Calculated properties

SrAg₂GeSi (space group I4mm, No. 107), (100)-oriented surface, 4.4 Å film; PBEsol; surface energy per unit area 1.02 J/m2
CaNi₄Sn₂ (space group I4/mcm, No. 140), (101)-oriented surface, 8.1 Å film; PBEsol; surface energy per unit area 1.45 J/m2
Mg3Ga, (111) film, about 12 Å thick, with Al for the outermost Ga; HSE06; theoretical E_g 0.00 eV
PuSe (space group Fm3̄m, No. 225), W_Pu center, 1 in 16; PBEsol; electronic DOS in a window of about ±0.4 eV centered on the Fermi energy 2.832 states/eV per atom; spin polarisation in the vicinity of the Fermi level 89.01 %; total spin magnetic moment of the cell 84.47 μB; largest on-site spin moment 5.065 μB
Pt₂CuAl (space group P4/mmm, No. 123), Li_Pt center, 1 in 16; r²SCAN+SOC (remark: doubtful: it includes the strain energy of another functional's geometry); substitutional energy 0.61 eV
CaAuIn₂ (space group Cmcm, No. 63); r²SCAN; unit cell dimension a 4.595 angstrom; unit-cell edge length b 10.85 angstrom; unit-cell parameter c 7.589 angstrom; vs expt.: a = 4.564, b = 10.748, c = 7.597 Å (diffraction, on the paper's own axes)
HgTe (space group P3₂21, No. 154), Al_Hg center, 1 in 12; r²SCAN; theoretical HOMO-LUMO energy gap ΔE_HL 0.000 eV
W₂MoCo₃ (space group Pmm2, No. 25), (110)-oriented surface, 8.5 Å film; PBEsol; electron work function 4.99 eV
La₂BiO₂ (space group I4/mmm, No. 139), v_Bi⁰ center, 25-atom cell, from the pure elements; r²SCAN; defect formation energy 1.34 eV
ZrRhAs (space group F4̄3m, No. 216); r²SCAN; average volume per atom 18.7 A^3/atom
BaPt₂In (space group P6₃/mmc, No. 194), (112̄0)-oriented surface, 11.6 Å film; r²SCAN+SOC; theoretical E_g 0.00 eV
ordered Mg₀.₄Cd₀.₆Se (space group I4̄m2, No. 119), Bi_Se center (site 1 of 3), 1 in 25; mBEEF (remark: doubtful: it includes the strain energy of another functional's geometry); substitutional energy 2.86 eV